Computed values

Calculations on Be2Co3Si (space group P-3m1) with r2SCAN yield a volume of 9.1 Å³/atom. With r2SCAN+rVV10, we obtain for LaNi3 (space group Pmma) a volume of 15.7 Å³/atom. Experimentally, LaNi3 (R-3m) has a volume of 15.56 Å³/atom (diffraction). Calculations on KPSn (space group P63mc) with r2SCAN+rVV10 yield a volume of 29.0 Å³/atom. Calculations on AsB3O6 (space group Pa-3) with r2SCAN yield a volume of 16.8 Å³/atom. Calculations on N5TiZr3 (space group Cm) with r2SCAN yield a volume of 12.5 Å³/atom. With r2SCAN, we obtain for GaHgO2 (space group C2/m) a volume of 13.6 Å³/atom. Calculations on O6Ti3V (space group Cc) with r2SCAN yield a volume of 10.5 Å³/atom. Calculations on Rh4AgIn5 (space group P4/m) with r2SCAN+rVV10 yield a volume of 16.9 Å³/atom. With r2SCAN, we obtain for BaGa8Ru2 (space group Pbam) a volume of 18.2 Å³/atom. Calculations on platinum(II) sulfate (space group Im-3m) with r2SCAN yield a volume of 20.5 Å³/atom. With r2SCAN+rVV10, we obtain for Cd14GeSe16 (space group Cm) a volume of 28.1 Å³/atom. With r2SCAN, we obtain for Al4N6Sc9 (space group Cmcm) a volume of 14.2 Å³/atom. With HSE06, we obtain for La2N4SiZn (space group I-4) a volume of 13.9 Å³/atom. Calculations on O13Ti4WZr (space group C2/m) with r2SCAN+rVV10 yield a volume of 11.9 Å³/atom. With r2SCAN+rVV10, we obtain for GeLaO4Rb (space group Pnma) a volume of 17.5 Å³/atom. Calculations on BiHf4O16Zr3 (space group P1) with r2SCAN yield a volume of 11.5 Å³/atom.